With PET-OMat-S (machine-learned potential), we obtain for HfTaW2Si4 [#47] a volume of 15.6 Å³ per atom.
Calculations on RbYIn2Br6 [R3] with HSE06 yield a calculated band gap of 4.12 eV.
Calculations on Pd8Sn3 [#12] (+4.5% uniaxial strain along [100]) with r2SCAN+D3(BJ)-ATM (remark: doubtful: the average over energy may be far from the value at the Fermi level itself, and can even change the other way) yield a density of states within about 0.4 eV of the Fermi level of 0.423 states/eV per atom.
Calculations on Li6TaBiO8 [#42] (-2% uniaxial strain along [010]) with r2SCAN+SOC yield a volume of 9.6 Å³ per atom.
With PBEsol, we obtain for CeAuGe [#186] (-0.8% biaxial strain in the (11-20) plane) a lattice constant a of 4.382 Å, a lattice constant c of 7.718 Å, a density of 10.52 g/cm³, a mean distance to the nearest neighbour of 2.727 Å, a shortest distance from Au to its first shell of neighbours of 2.555 Å and a longest distance from Au to its first shell of neighbours of 2.568 Å. When unstrained CeAuGe (NdPdSb type, P63mc) is measured, a = 4.457, c = 7.91 Å.
With r2SCAN+D3(BJ), we obtain for Nb2MoWS6Se2 [P1] (-2% biaxial strain in the (001) plane) a lattice constant a of 6.281 Å, a lattice constant b of 6.451 Å, a lattice constant c of 6.582 Å, a density of 6.099 g/cm³, a mean distance to the nearest neighbour of 2.431 Å and a shortest distance from Nb to its first shell of neighbours of 2.429 Å.
With PBEsol, we obtain for MgGd3O [#166] a density of states within about 0.4 eV of the Fermi level of 1.209 states/eV per atom, a shear modulus (Hill average) of 42.49 GPa, a Young's modulus (Hill average) of 105.7 GPa, an elastic constant C11 of 126.0 GPa, an elastic constant C12 of 40.99 GPa and an elastic constant C13 of 40.04 GPa.
With r2SCAN, we obtain for HfVMo2N4 [P3m1] (-1% biaxial strain in the (0001) plane) a strain normal to the (0001) plane of 0.565 %.
Calculations on MnCo4Pt [#10] (+1.5% uniaxial strain along [100]) with PBEsol yield a longest distance from Co to its first shell of neighbours of 2.621 Å and a mean transverse strain of -0.390 %.
Calculations on ScAuSn [#189] with HSE12s yield a density of states within about 0.2 eV of the Fermi level of 0.325 states/eV per atom.
Calculations on Ta2Zn [#69] with MACE-MPA-0 (machine-learned potential) (remark: without LO-TO splitting) yield a highest zone-center phonon of 153 cm⁻¹.
With r2SCAN, we obtain for Nb2TiSiC4 [#156] a bulk modulus of 193 GPa.
With r2SCAN, we obtain for Mg3WPd12 [#123] (at 12 GPa) a density of states within about 0.4 eV of the Fermi level of 0.650 states/eV per atom.
With HSE06, we obtain for Cd3HfRh8 [#156] a formation energy of -0.32 eV per atom.
With PBEsol, we obtain for La4Y4SnGe3O2 [#38] a formation energy of -1.48 eV per atom.
Calculations on NpP [P63/mmc] with AM05 yield a volume of 20.9 Å³ per atom.
With r2SCAN, we obtain for Sc2FeGa4Sn2 [#139] a lowest optical phonon at the zone centre (negative if imaginary) of 59.19 cm⁻¹.
With BKS (force field), we obtain for β-cristobalite SiO2 [#122] (-1.2% biaxial strain in the (100) plane) a volume of 16.4 Å³ per atom. In experiments on unstrained SiO2 (P3221), the volume is 12.57 Å³/atom (diffraction).
Calculations on C6H14Cl4CoSb2 [P21/c] with SCAN+rVV10 yield a largest spin moment on one atom of 2.581 μB.
Calculations on TaSn2S6 [#148] with HSE06 yield a calculated band gap of 0.00 eV.
Calculations on Ba3SrSn2O8 [#38] with LAK yield a calculated band gap of 3.81 eV.
With r2SCAN, we obtain for KGaSe2 [#122] a calculated smallest direct gap of 2.295 eV.
Calculations on CoPtNi2 [#119] with TM yield a density of states within about 0.2 eV of the Fermi level of 1.122 states/eV per atom, a mean Fermi velocity of 2.730 10⁵ m/s, a spin polarisation near the Fermi level of -69.14 % and a largest spin moment on one atom of 1.851 μB.
With BEEF-vdW, we obtain for Hf4WN4 [#87] a formation energy of -1.32 eV per atom.